DFT results

At the r2SCAN+rVV10 level, tetragonal CsRb2MnO4 [I-4, No. 82] shows a volume of 22.8 Å³/atom.
According to Stillinger-Weber (force field), Zn2Cd4SeTe5 [P3m1] has a volume of 31.0 Å³/atom.
According to SG4, Hf2ZrGeO8 [I-4] has a volume of 10.7 Å³/atom.
At the GFN1-xTB (tight binding) level, orthorhombic Ga2Al2P3Sb [Cmm2, No. 35] shows a volume of 22.9 Å³/atom.
In the lab, Fe2P2O7 (P21/c) shows a volume of 11.11 Å³/atom (298 K, diffraction). According to DFT (PBEsol), Fe2P2O7 [C2/m] has a volume of 10.9 Å³/atom.
At the HSE06 hybrid DFT level, rhombohedral CuAlSn2O6 [R3, No. 146] (at 4 GPa) shows a volume of 10.6 Å³/atom.
According to r2SCAN meta-GGA, rhombohedral InAlSb2 [R3m, No. 160] has a volume of 32.3 Å³/atom.
According to r2SCAN+SOC, orthorhombic BaMgSeS [Pmm2, No. 25] has a volume of 27.2 Å³/atom.